DFT results

Compound	Space group	Case	measured	Functional	Remark	Result
GeO9Sr3Ti2	P-3m1	-	-	DFT (r2SCAN)	-	computed direct gap Eg,dir 2.925 eV
AlGaN2	R3m	-	-	TASK	-	computed direct gap Eg,dir 3.752 eV
C8PbSi7	R3m	-	-	hybrid DFT (HSE06)	-	computed direct gap Eg,dir 1.701 eV; direction-averaged hole mass mh (harmonic mean) 0.611 m₀
Al2As3Ga	C222_1	at the lattice parameters of GaAl2P3	-	GW (G₀W₀@r2SCAN)	-	computed direct gap Eg,dir 1.880 eV
As2Ga4NSb	I-42m	under 0.5 GPa pressure	-	N12-SX	-	computed direct gap Eg,dir 1.183 eV
AlO	Imm2	on the lattice of GaO	-	hybrid DFT (HSE06)	-	computed direct gap Eg,dir 3.712 eV
stannous bromide	C2/m	+1.5% strain along [100], no Poisson relaxation	unstrained SnBr2 (Pnma): band gap 3.4 eV (powder, 300 K, diffuse reflectance)	DD-PBE0+SOC	-	computed direct gap Eg,dir 2.941 eV
hexagonal diamond silicon	P6_3/mmc	+3% (10-10) biaxial strain	unstrained Si (Fd-3m): smallest direct gap 3.4 eV (298 K, at Γ)	B3LYP	-	computed direct gap Eg,dir 2.152 eV
C3Ge2Zr	Imm2	at the lattice parameters of ZrSi2C3	-	hybrid DFT (HSE06)	-	computed direct gap Eg,dir 1.352 eV
Bi2F8Mg	C2/m	-	-	hybrid DFT (HSE06)	-	computed direct gap Eg,dir 6.603 eV
Cd2Ga3InO8	R-3m	at the lattice parameters of Zn2InGa3O8	-	TASK	-	computed direct gap Eg,dir 3.475 eV
Be2SSe	P-4m2	+2% equibiaxial strain in (100), other strain components zero	-	hybrid DFT (HSE06)	-	computed direct gap Eg,dir 3.680 eV
Au2CsPSe4	I222	under 1.5 GPa pressure	-	evGW0@r2SCAN	-	computed direct gap Eg,dir 2.591 eV
MgPb4Se5	R-3m	-	-	hybrid DFT (HSE06)	-	computed direct gap Eg,dir 0.860 eV; direction-averaged hole mass mh (harmonic mean) 0.155 m₀
AgGa2LiS4	I-42m	-1.2% (001) biaxial strain	-	DFT (PBEsol)	-	computed direct gap Eg,dir 1.548 eV
KScTe2	P-3m1	-	-	B1WC	-	computed direct gap Eg,dir 2.098 eV
AgCuSc2Se4	I-42m	-0.75% uniaxial strain along [001]	-	DFT (r2SCAN)	-	computed direct gap Eg,dir 1.543 eV
alpha-vanadia	-	-	smallest direct gap 2.3 eV (powder, diffuse reflectance)	r2SCANh	-	computed direct gap Eg,dir 3.362 eV
cadmium germanium nitride	I-42d	-	-	DFT (r2SCAN)	-	computed direct gap Eg,dir 1.210 eV
AsAuBa2	Fm-3m	-	-	GW (G₀W₀@r2SCAN)	-	computed direct gap Eg,dir 1.319 eV
CuHgNaSe4Sn	I-4	-2.4% (110) biaxial strain	-	SCAN0	-	computed direct gap Eg,dir 1.522 eV
rutile-type zirconium oxide	P4_2/mnm	-	ZrO2 (monoclinic, P21/c): smallest direct gap 5.3 eV (electron energy loss spectroscopy)	DFT (PBEsol)	-	computed direct gap Eg,dir 3.604 eV
AsGa2InP2	I-4m2	under 1.5 GPa pressure	-	DD-RSH-CAM	-	computed direct gap Eg,dir 1.650 eV
tetradymite-type Sb2SeTe2	-	under +4.5% shear between [1-100] and [0001]	unstrained Sb2SeTe2 (R-3m): band gap 0.34 eV (296 K, optical transmission)	HSE06+D3(BJ)	doubtful: the gap is so narrow that the bands may be crossed or inverted	computed direct gap Eg,dir 0.042 eV
AsCs2Mg2P	P4mm	-	-	DD-PBE0	-	computed direct gap Eg,dir 2.082 eV
MgSe3TeZn3	P3m1	+1% equibiaxial strain in (11-20), other strain components zero	-	TASK	-	computed direct gap Eg,dir 1.854 eV
S2Se2SiSn	C2	-	-	DFT (r2SCAN)	-	computed direct gap Eg,dir 2.247 eV
InAl3Sb3As	P3m1	-	-	hybrid DFT (HSE06)	-	computed direct gap Eg,dir 0.375 eV
Ag2Cl6InNa	R3	-3% (0001) biaxial strain	-	N12	-	computed direct gap Eg,dir 2.024 eV
HgMgTe4Zn2	P-4m2	-	-	hybrid DFT (HSE06)	-	computed direct gap Eg,dir 1.590 eV
Cd2Mg3Te6Zn	P1	-	-	hybrid DFT (HSE06)	-	computed direct gap Eg,dir 2.381 eV
GeO8Zr3	P-43m	at the lattice parameters of Zr3SnO8	-	hybrid DFT (HSE06)	-	computed direct gap Eg,dir 5.558 eV